hexagonal CsAu (#187) by DFT-PBEsol -> V/N 44.0 A^3/atom [measured: CsAu (Pm-3m): volume 38.71 Å³/atom (diffraction)]
cubic Na$_3$SeH (#221) by DFT-PBEsol -> computed E$_g$ 2.83 eV
MgHg4Se2Te3 (I-4m2) by PET-MAD-S 1.6 (machine-learned potential) -> c$_{44}$ 16.43 GPa, VRH Poisson's ratio 0.376, longitudinal wave speed c$_L$ in a polycrystal 2.828 km/s, transverse wave speed c$_T$ in a polycrystalline solid 1.259 km/s, Debye temperature (elastic) 132.1 K
rhombohedral KLa$_2$FeO$_6$ (#148) by DFT (r2SCAN) -> minimum optical phonon frequency ω$_{min}$ at the Γ point (imaginary modes negative) 123.1 cm⁻¹
cubic Co$_3$Ni (#221), at 6 GPa by DFT (r2SCAN) -> density of states within about 0.2 eV of the Fermi energy 0.758 states/eV per atom, spin polarisation in the vicinity of the Fermi level -68.22 %, maximum atom-resolved spin moment 1.947 μ_B
ordered AlGaTe0.5S0.5Se2 (No. 6) by rVV10 (remark: doubtful: the gap is so narrow that the bands may be inverted) -> conduction-band effective mass 0.11 m_0
rhombohedral Zn$_5$S$_4$Te (#160) by DFT (r2SCAN) (remark: without LO-TO splitting) -> top zone-centre optical mode 339 cm⁻¹
Ti$_2$AlC MAX phase by DFT (LDA) -> formation energy from the elements -0.76 eV/atom